When La₄Pt (P2/m, monoclinic) is calculated with r²SCAN, the formation energy per atom is -0.44 eV per atom.

When Na3VS3Se (R3m) is calculated with r²SCAN, the formation energy per atom is -1.16 eV per atom.

We ran LDA on Ti₃NbGa₂N₂ (P3m1, trigonal) (remark: doubtful: it includes the strain energy of another functional's geometry) and found that its formation energy per atom is -1.33 eV per atom.

We ran GAM on CdHg₄Se₂Te₃ (R3m, rhombohedral) and found that its formation energy per atom is -0.12 eV per atom.

We ran PBEsol on CoNi₂Ag (R3̄m, rhombohedral) and found that its formation energy per atom is 0.20 eV per atom.

When Cd₃Ga₂ (P3̄m1, trigonal) is calculated with PET-OMat-S (machine-learned potential), the formation energy per atom is 0.07 eV per atom.

When Ge7Si9 (R3m) is calculated with PBEsol, the formation energy per atom is 0.01 eV per atom.

We ran WC on ZnIn₂SSe₃ (P1, triclinic) (remark: doubtful: it includes the strain energy of another functional's geometry) and found that its formation energy per atom is -0.58 eV per atom.

We ran r2SCAN-L on Pd₂CuAs (Fm3̄m, cubic) and found that its formation energy per atom is -0.15 eV per atom.

When HfGeSe₄ (I4₁/a, tetragonal) is calculated with r²SCAN, the formation energy per atom is -0.70 eV per atom.

We ran PET-OMAD-S (machine-learned potential) on Ga₃BNSb₃ (Amm2, orthorhombic) and found that its formation energy per atom is 0.09 eV per atom.

We ran BLYP on NaScCdH6 (P-6) and found that its formation energy per atom is -0.25 eV per atom.

In the lab, SrSi (Cmcm) shows a formation enthalpy of -103.4 kJ/mol (powder, 298 K, Knudsen effusion mass spectrometry and weight loss). When CrB-type SrSi (Cmcm) is calculated with LAK (remark: doubtful: it includes the strain energy of another functional's geometry), the formation energy per atom is -0.46 eV per atom.

We ran BLYP on La2CuSi (Fm-3m) and found that its formation energy per atom is -0.34 eV per atom.

We ran mBEEF on Sc2InC (R3m) (remark: doubtful: it includes the strain energy of another functional's geometry) and found that its formation energy per atom is -0.63 eV per atom.

We ran HSE06 on HfNb2Ru3 (P4/mmm) and found that its formation energy per atom is -0.53 eV per atom.